First-principles data

- hexagonal FeGe in P6/mmm, no. 191: GGA-PBEsol density of states within about 0.4 eV of the Fermi level 0.864 states/eV per atom, spin polarisation near the Fermi level -55.32 %, largest spin moment on one atom 1.327 μB; vs expt.: ordered moment 1.7 μB (for Fe, roughly)
- V$_6$PtGa in Pm$\bar{3}$, no. 200, neutral v$_{Ga}$ defect, 32-atom supercell, referenced to the pure elements: PET-OMAD-S (machine-learned potential) formation energy 3.6 eV